MgNb2O6 (C2/m); HLE16; calculated smallest valence-to-conduction band gap at the same k-point: 3.809 eV; vs observed: MgNb2O6 (Pbcn): optical gap 4.2 eV (single crystal, 15 K, optical absorption edge)
Cs2TlInTe2 (Pm), m/n superlattice, m = 1, n = 1; SevenNet-0 (machine-learned potential) (remark: doubtful: it relaxed to a cell whose proportions differ from the given one's by over 8%); bulk elastic modulus: 11 GPa
Hf2AlN (R-3m); BLYP; formation energy: -1.00 eV atom⁻¹
SrGa2O4 (P2_1); GGA-PBEsol; bulk elastic modulus: 68 GPa
V2NbMo (P4/mmm); GGA-PBEsol; calculated bandgap: 0.00 eV
Ge2BiSbSe5 (Cm); r²SCAN (remark: doubtful: the gap is so narrow that the bands may be inverted); hole effective mass m_h* harmonically averaged over directions: 0.234 m_e
Ca2VNi2 (C2/m); r²SCAN; formation energy: 0.05 eV atom⁻¹
K4SnGeSe2Te2 (Pm); HSE; formation energy: -0.87 eV atom⁻¹
Pt5Au (Cmmm); MACE-MPA-0 (machine-learned potential); average volume per atom: 16.0 A^3/atom
Y2ScInN4 (I4/mmm); GGA-PBEsol; minimum optical phonon frequency ω_min at the Γ point (imaginary modes negative): 101.2 1/cm
Cu2GeTe3 (Imm2); LDA; average volume per atom: 26.0 A^3/atom
CsNO2 (Cm); LDA; average volume per atom: 21.0 A^3/atom
SrCdOTe (P63mc), on the lattice of SrZnOTe; HISS; calculated bandgap: 2.70 eV
CdI2-type SiS2; LDA; calculated bandgap: 1.21 eV
Ba2PtCu (Amm2); r²SCAN; polycrystalline shear wave velocity: 1.422 km s⁻¹; Debye temperature Θ_D from the average sound velocity: 150.8 K
SrPt2GeAl (I-4m2); r²SCAN; electrical resistivity at 300 K: 18.3 μΩ-cm